{"compound": "CsYZnSe3", "space_group": "Cmcm", "method": "SCAN", "cell volume per atom [Å3/atom]": 30.3, "measured": "volume = 29.82 Å³/atom (153 K, diffraction)"}
{"compound": "CsSbS2", "space_group": "P21/c", "method": "r²SCANh", "cell volume per atom [Å3/atom]": 33.8, "measured": "volume = 32.64 Å³/atom (diffraction)"}
{"compound": "KOs2O6", "space_group": "Fd-3m", "method": "SCAN", "cell volume per atom [Å3/atom]": 14.1, "measured": "volume = 14.25 Å³/atom (diffraction)"}
{"compound": "BiTeCl", "space_group": "P6₃mc", "method": "r²SCAN0", "cell volume per atom [Å3/atom]": 34.4}
{"compound": "AgAlTe2", "space_group": "I-42d", "method": "r²SCAN-L", "cell volume per atom [Å3/atom]": 30.9, "measured": "volume = 29.31 Å³/atom (diffraction)"}
{"compound": "calcite-type ZnCO₃", "method": "vdW-DF-cx", "cell volume per atom [Å3/atom]": 9.4, "measured": "volume = 9.39 Å³/atom (diffraction)"}
{"compound": "chalcopyrite ZnSiP2", "space_group": "I-42d", "method": "PBEsol, at 300 K with vibrations, on the crystal relaxed again in that", "cell volume per atom [Å3/atom]": 18.8}
{"compound": "vacancy-ordered double perovskite Cs₂TeI₆", "method": "revPBE+D3", "cell volume per atom [Å3/atom]": 45.0}
{"compound": "antifluorite K₂Se", "method": "r²SCANh", "cell volume per atom [Å3/atom]": 37.7, "measured": "volume = 37.69 Å³/atom (diffraction)"}
{"compound": "Mn₁₅Si₂₆ (manganese silicide)", "space_group": "I-42d", "method": "BLYP", "cell volume per atom [Å3/atom]": 12.5, "measured": "volume = 12.18 Å³/atom (diffraction)"}
{"compound": "TaCaO₂N", "space_group": "Pmc2₁", "method": "r²SCANh", "cell volume per atom [Å3/atom]": 12.2}
{"compound": "cubic BaZrO3", "space_group": "Pm-3m", "method": "r²SCANh", "cell volume per atom [Å3/atom]": 14.8, "measured": "volume = 14.73 Å³/atom (diffraction)"}